First-principles data

Formula	Theory	Mean atomic volume [Å3/atom]	measured
paraelectric SbSI	r²SCAN+rVV10	30.1	volume 29.73 Å³/atom (diffraction)